Formula, Symmetry, System, Functional, Result, experiment
anatase HfO2, I41/amd, "(001) surface, 13.1 Å film", PBEsol, E_vac − E_VBM 5.9 eV, -
GaAl, Pm, "neutral Ga vacancy (next to 9 Al and 3 Ga), 32-atom cell, Ga-rich", PET-OMat-S (machine-learned potential), defect formation energy 0.4 eV, -
indium gallium selenide (InGaSe₂), "R3m, No. 160", "two-dimensional crystal, 2 layers", LDA, cleavage energy Ecl 0.2 J m⁻², -
gallium vanadium carbide (GaVC₂), "P6₃mc, No. 186", "(101̄0)-oriented surface, 8.6 Å film", PBE, γ_surf 1.6 J m⁻², -
ThCu₂ intermetallic, -, "slab model of the (101̄1) surface, about 10 Å thick, with Au for the outermost Cu", PBEsol, electron work function 3.7 eV, -
α-quartz SiO2, P3121, "(0001) surface, 10.9 Å film", HSE06@PBE, computed minimum vertical band gap 5.642 eV, "bulk SiO2 (P42/mnm): optical gap 8.75 eV (single crystal, 290 K, optical absorption threshold)"
Ge₂Si(100) slab, "C2/m, No. 12", "6.0 Å film, hydrogen-capped", HSE06@PBE, E_vac − E_VBM 5.0 eV, -
Ge₃Si₃N₈, "P6̄, No. 174", "neutral V_N (next to 3 Si), 28-atom cell, from the pure elements", PET-OMat-S+D3(BJ) (machine-learned potential), defect formation energy 4.8 eV, -
TaNbC, P3m1, "(11-20) surface, 7.8 Å film", PBE, mean distance to the closest neighbouring atom 2.127 Å; slab thickness d between the centres of the outermost atoms 6.121 Å; smallest interatomic separation 2.093 Å, -
zinc blende aluminum phosphide, -, -, HSEsol, computed band gap 2.2 eV, "band gap 2.45 eV (300 K, indirect)"
Ag (silver), "Fm3̄m, No. 225", "(001)-oriented surface, 12.4 Å film", PET-OMAD-S (machine-learned potential), γ_surf 1.2 J m⁻², Ag (Fm-3m): mean surface energy 1.14 J/m² (crystal-vapor)
Pb3SnS4, P4/mmm, "In substituting for Sn, 1 in 4", r²SCAN, computed energy separation between the highest filled and lowest empty states 0.000 eV, -
B20 manganese monosilicide(001) slab, -, 9.0 Å film, PET-OMat-S (machine-learned potential), γ_surf 2.1 J m⁻², -
W₄Te₅Se₃, -, two-dimensional crystal, HSE06@PBE, computed band gap 1.7 eV, -
LaLuO₃ (lanthanum lutetium oxide), "P3m1, No. 156", -, MACE-MPA-0 (machine-learned potential), average volume per atom 15 Å³ per atom, -
Cd₃SeTe₂, "P3m1, No. 156", "As_Se (site 2 of 2), 1 in 6", LDA, ΔE_sub 1.7 eV, -